DFT results

At the PBE+D3(BJ) level, Cd3Pb3Se2Te4 (P3m1) shows a theoretical Eg (direct) of 0.529 eV.
At the GW (G₀W₀@PBEsol) level, h-BN (P63/mmc) (at 1.5 GPa) shows a theoretical Eg (direct) of 4.919 eV. In the lab, BN (hexagonal (layered), P63/mmc) shows a smallest direct gap of 6.42 eV (film, 300 K, photocurrent excitation spectroscopy).